Calculated properties

Task: estimate the HSE06 result for a Lu atom occupying an Ag lattice site (Lu<sub>Ag</sub>) in Ag<sub>2</sub>CO<sub>3</sub> (P2<sub>1</sub>/m, #11) (8.33% Lu doping).
Answer: calculated width of the largest electronic gap close to E<sub>F</sub> 1.391 eV and calculated gap between the highest occupied and lowest unoccupied levels 1.391 eV
Experiment gives undoped Ag2CO3 (monoclinic, P21/m) a band gap of 2.5 eV.

Q: What does TM give for a neutral vacancy on the Ba sublattice (V<sub>Ba</sub>) (next to 4 Br and 2 Ge) in Ba<sub>4</sub>GeBr<sub>4</sub> (C2/m, #12) (calculated in a cell of 27 atoms)?
A: The calculated width of the largest electronic gap close to E<sub>F</sub> is 0.552 eV and the calculated gap between the highest occupied and lowest unoccupied levels is 0.257 eV.

Q: What does r2SCAN+rVV10 give for a Ni atom occupying a Cu lattice site (Ni<sub>Cu</sub>) in Ba<sub>2</sub>Cu<sub>2</sub>Cd<sub>2</sub>S<sub>5</sub> (C2/m, #12) (1 out of 6)?
A: The calculated width of the largest electronic gap close to E<sub>F</sub> is 0.938 eV and the calculated gap between the highest occupied and lowest unoccupied levels is 0.938 eV.
In experiments on undoped Ba2Cu2Cd2S5 (C2/m), the band gap is 2.21 eV (UV-vis diffuse reflectance).

Q: What does HSE06 give for a neutral vacancy on the O sublattice (V<sub>O</sub>) (next to 1 Fe and 1 Ta) in Pb<sub>2</sub>FeTaO<sub>6</sub> (Amm2, #38) (calculated in a cell of 30 atoms) (remark: not the ground state; doubtful: the run may have ended in a false, metastable or unconverged electronic or spin state)?
A: The calculated width of the largest electronic gap close to E<sub>F</sub> is 0.732 eV, the calculated gap between the highest occupied and lowest unoccupied levels is 0.071 eV, the cell spin magnetic moment is 13 Bohr magnetons and the maximum atom-resolved spin moment is 3.888 Bohr magnetons.

Task: estimate the r2SCANh result for a Si atom occupying a Ge lattice site (Si<sub>Ge</sub>) in YAlGeO<sub>5</sub> (Pbam, #55) (1 out of 4).
Answer: calculated width of the largest electronic gap close to E<sub>F</sub> 5.996 eV and calculated gap between the highest occupied and lowest unoccupied levels 5.996 eV

Q: What does optPBE-vdW give for GaAl6P4As3 (Imm2)?
A: The calculated width of the largest electronic gap close to E<sub>F</sub> is 1.266 eV and the calculated gap between the highest occupied and lowest unoccupied levels is 1.266 eV.

Q: What does BEEF-vdW give for a neutral Se antisite on the Zn site (Se<sub>Zn</sub>) (site 5 of 5) in MgZn<sub>5</sub>S<sub>4</sub>Se<sub>2</sub> (Cm, #8) (calculated in a cell of 24 atoms)?
A: The calculated width of the largest electronic gap close to E<sub>F</sub> is 0.600 eV and the calculated gap between the highest occupied and lowest unoccupied levels is 0.600 eV.

Q: What does PBEsol give for CdHgZnS<sub>3</sub> (P3m1, #156)?
A: The calculated width of the largest electronic gap close to E<sub>F</sub> is 0.472 eV and the calculated gap between the highest occupied and lowest unoccupied levels is 0.472 eV.

Q: What does B1WC give for a neutral vacancy on the O sublattice (V<sub>O</sub>) in HCoO<sub>2</sub> (R-3m, #166) (calculated in a cell of 64 atoms)?
A: The calculated width of the largest electronic gap close to E<sub>F</sub> is 2.734 eV and the calculated gap between the highest occupied and lowest unoccupied levels is 2.734 eV.

Task: estimate the HSE06 result for ordered CdS<sub>0.25</sub>Te<sub>0.75</sub> (Pmm2, #25).
Answer: calculated width of the largest electronic gap close to E<sub>F</sub> 1.313 eV and calculated gap between the highest occupied and lowest unoccupied levels 1.313 eV

Q: What does r2SCAN give for a Pb atom occupying a Bi lattice site (Pb<sub>Bi</sub>) in Cs<sub>2</sub>LiBiCl<sub>6</sub> (Fm-3m, #225) (1 out of 4)?
A: The calculated width of the largest electronic gap close to E<sub>F</sub> is 3.376 eV and the calculated gap between the highest occupied and lowest unoccupied levels is 0.000 eV.

Task: estimate the r2SCAN+D4 result for In<sub>2</sub>Al<sub>2</sub>P<sub>3</sub>As (P3m1, #156).
Answer: calculated width of the largest electronic gap close to E<sub>F</sub> 1.797 eV and calculated gap between the highest occupied and lowest unoccupied levels 1.797 eV

Task: estimate the r2SCAN+rVV10 result for a Ni atom occupying an Al lattice site (Ni<sub>Al</sub>) in Sr<sub>3</sub>Al<sub>2</sub>As<sub>4</sub> (C2/c, #15) (1 out of 8).
Answer: calculated width of the largest electronic gap close to E<sub>F</sub> 0.843 eV and calculated gap between the highest occupied and lowest unoccupied levels 0.070 eV

Q: What does PBEsol give for an Er atom occupying a Ca lattice site (Er<sub>Ca</sub>) in scheelite-type CaMoO<sub>4</sub> (1 out of 4)?
A: The calculated width of the largest electronic gap close to E<sub>F</sub> is 1.218 eV and the calculated gap between the highest occupied and lowest unoccupied levels is 0.000 eV.
Experimentally, undoped CaMoO4 (tetragonal scheelite, I41/a) has a band gap of 3.79 eV (powder, UV-vis diffuse reflectance).

Task: estimate the HSE06 result for Ba<sub>3</sub>Zr<sub>2</sub>TiO<sub>9</sub> (P-3m1, #164).
Answer: calculated width of the largest electronic gap close to E<sub>F</sub> 4.110 eV and calculated gap between the highest occupied and lowest unoccupied levels 4.110 eV

Task: estimate the HSE06 result for chalcopyrite AgAlTe<sub>2</sub>.
Answer: calculated width of the largest electronic gap close to E<sub>F</sub> 2.142 eV and calculated gap between the highest occupied and lowest unoccupied levels 2.142 eV
In experiments on AgAlTe2 (I-42d), the band gap is 2.2 eV (chalcopyrite).

Task: estimate the HSE06 result for ordered Ge<sub>0.7</sub>Si<sub>0.3</sub> (Cm, #8).
Answer: calculated width of the largest electronic gap close to E<sub>F</sub> 1.002 eV and calculated gap between the highest occupied and lowest unoccupied levels 1.002 eV

Task: estimate the HSE06 result for InAl<sub>7</sub>PAs<sub>7</sub> (Cm, #8).
Answer: calculated width of the largest electronic gap close to E<sub>F</sub> 2.042 eV and calculated gap between the highest occupied and lowest unoccupied levels 2.042 eV

Q: What does sX-LDA give for Ca4Sb2S (I-42d)?
A: The calculated width of the largest electronic gap close to E<sub>F</sub> is 1.344 eV and the calculated gap between the highest occupied and lowest unoccupied levels is 1.344 eV.

Q: What does CAM-B3LYP give for a neutral Se antisite on the Sn site (Se<sub>Sn</sub>) (next to 6 Se) in Hf<sub>2</sub>Sn<sub>2</sub>S<sub>3</sub>Se<sub>5</sub> (P3m1, #156) (calculated in a cell of 36 atoms) (remark: doubtful: the k-mesh, or the interpolation on it, may be too coarse)?
A: The calculated width of the largest electronic gap close to E<sub>F</sub> is 3.497 eV and the calculated gap between the highest occupied and lowest unoccupied levels is 3.497 eV.

Task: estimate the r2SCAN result for a neutral vacancy on the P sublattice (V<sub>P</sub>) (site 1 of 2) in ordered AlP<sub>0.6</sub>Sb<sub>0.4</sub> (Imm2, #44) (calculated in a cell of 50 atoms).
Answer: calculated width of the largest electronic gap close to E<sub>F</sub> 0.665 eV and calculated gap between the highest occupied and lowest unoccupied levels 0.000 eV

Q: What does mBEEF give for a neutral S vacancy (site 3 of 5) in Hf5S5Se3Te2 (Cm) (30-atom cell)?
A: The calculated width of the largest electronic gap close to E<sub>F</sub> is 0.399 eV and the calculated gap between the highest occupied and lowest unoccupied levels is 0.000 eV.

Task: estimate the mBEEF result for Cd substituting for Hg (next to 2 Se and 2 Te) in Hg2Zn4SeTe5 (Cm) (1 in 6).
Answer: calculated width of the largest electronic gap close to E<sub>F</sub> 0.715 eV and calculated gap between the highest occupied and lowest unoccupied levels 0.715 eV

Q: What does HSE06 give for a neutral vacancy on the Te sublattice (V<sub>Te</sub>) (site 1 of 4) in CdZn<sub>5</sub>Te<sub>6</sub> (R3, #146) (calculated in a cell of 24 atoms)?
A: The calculated width of the largest electronic gap close to E<sub>F</sub> is 2.100 eV and the calculated gap between the highest occupied and lowest unoccupied levels is 2.100 eV.